| Formula | Symmetry | System | measured | Method | Remark | Result |
|---|---|---|---|---|---|---|
| intermetallic Fe3Pd3Co2 | Pmmm, orthorhombic | - | - | GGA-PBEsol | - | mass density 10.05 g cm⁻³; nearest-neighbor distance averaged over all atoms 2.553 angstrom; unit cell dimension a 3.679 angstrom; lattice parameter b 3.725 angstrom; lattice parameter c 7.289 angstrom; average Co-site bond length (12 nearest neighbors) 2.605 angstrom |
| La7YO12 (lanthanum yttrium oxide) | Pm, monoclinic | at 12 GPa | - | r²SCAN | - | volume per atom 14.2 Å³/atom |
| C2HgN2 | I-42d, tetragonal | shear strain of +3% between the [110] and [001] directions | - | DSH | - | computed direct band gap 8.720 eV |
| CrCo4 | I4/m | - | - | rMS-RPBEl | doubtful: it includes the strain energy of another functional's geometry | formation energy from the elements 0.11 eV/atom |
| HoCo3B2 (holmium cobalt boride) | P6/mmm, hexagonal | - | - | LDA | doubtful | near-Fermi-level density of states (DOS, window half-width ≈ 0.2 eV) 2.580 states/eV per atom; DOS spin polarization near EF -81.49 % |
| Cu3Au-type SnNi3 | - | ε_[001] = -2.4%, uniaxial | unstrained SnNi3 (P63/mmc): band gap = 0 eV (a metal, no gap) | HSE | - | computed bandgap energy 0.00 eV |
| ordered ScSbSe1.5Te1.5 | Imm2, orthorhombic | - | - | OFR2 | - | computed bandgap energy 0.00 eV |
| ordered In0.75Ga0.25Te | - | two-dimensional crystal, uniaxial strain of +1.5% parallel to the shortest primitive vector | - | LDA | - | IP 5.59 eV |